compound & symmetry & system & expt. & method & result \\
\hline
CaHfBr6 (calcium hafnium bromide) & P-31m & - & - & DFT-r2SCAN & high-frequency dielectric constant used as input to AMSET 3.2; deformation potential constant for holes 1.1 eV; relative contribution of polar optical phonons to hole scattering in the pure crystal at 300 K 92 % \\
RbZnPO4 & P21 & - & - & DFT-HSE06 & computed smallest direct band-gap energy E_g,dir 5.74 eV \\
intermetallic NaHoIn6 & P4/mmm & - & - & DFT-r2SCAN & density ρ 7.41 g/cm³; formation energy ΔE_cp relative to the most competing phases 29 meV atom⁻¹; electronic density of states at the Fermi level N(E_F) 0.33 per eV per atom \\
Y4Cu2O9 (yttrium copper oxide) & I-42m & treated as non-magnetic & - & r2SCAN+rVV10 & computed smallest direct band-gap energy E_g,dir 1.62 eV \\
MgCuGe (magnesium copper germanide) & P4/nmm & - & - & r2SCAN+rVV10 & V/N 16.1 Å³/atom \\
WTc & Pm-3m & - & - & DFT-r2SCAN & magnetization M 0.00 μB/atom \\
InBO2 & R-3c & - & - & DFT-r2SCAN & electron band mass 0.69 m0 \\
WOsBe & Ima2 & - & - & linear response in PBEsol & electron-phonon coupling constant λ 0.53 \\
H3OGeCl3 & R3 & - & - & r2SCAN+D4 & formation enthalpy -0.92 eV per atom \\
PbSn2As3 (lead tin arsenide) & C2/m & - & - & r2SCAN+rVV10 & density ρ 6.54 g/cm³; formation energy ΔE_cp relative to the most competing phases 81 meV atom⁻¹; cohesive energy (E_coh) 3.22 eV per atom; electronic density of states at the Fermi level N(E_F) 0.06 per eV per atom \\
intermetallic MgTl & R-3m & - & - & DFT-r2SCAN & density ρ 7.82 g/cm³; formation energy ΔE_cp relative to the most competing phases 6 meV atom⁻¹; cohesive energy (E_coh) 1.93 eV per atom; electronic density of states at the Fermi level N(E_F) 0.35 per eV per atom \\
Zn2TiO4 & Imma & - & Zn2TiO4 (spinel, Fd-3m): density 5.33 g/cm³ (X-ray density) & DFT-r2SCAN & density ρ 5.34 g/cm³; cohesive energy (E_coh) 5.05 eV per atom \\
Ba3Nd2Y2O9 (barium neodymium yttrium oxide) & R32 & - & - & DFT-r2SCAN & V/N 17.9 Å³/atom \\
Li2MgSnSe4 (lithium magnesium tin selenide) & Pmn2_1 & - & band gap 2.62 eV (orthorhombic diamond-like, powder, 300 K, UV-vis-NIR diffuse reflectance) & DFT-HSE06 & computed smallest direct band-gap energy E_g,dir 2.64 eV; computed band gap in the presence of spin-orbit coupling 2.53 eV \\
CaIn2Te4 (calcium indium telluride) & I-4 & element: In & - & PET-OMAD, harmonic (on a structure that the potential relaxed and DFT didn't) & wavenumber of the lowest-lying q = 0 optical phonon computed with an ML potential (negative for an unstable mode) 48 cm^-1; ML-potential frequency of the top Gamma-point phonon excluding the LO shift 180 cm^-1; minimum phonon frequency over cell-doubling q-points with a machine-learned interatomic potential (negative values denote imaginary frequencies) -43 cm^-1; wavenumber of the largest imaginary mode from a machine-learned force field (written as negative, 0 if absent) -43 cm^-1; highest phonon wavenumber calculated with a machine-learning force field 191 cm^-1 \\
tetragonal CoBiO3 & P4mm & - & band gap 1.7 eV (tetragonal perovskite, powder, soft X-ray emission and absorption) & r2SCAN+U & computed energy band gap 2.12 eV \\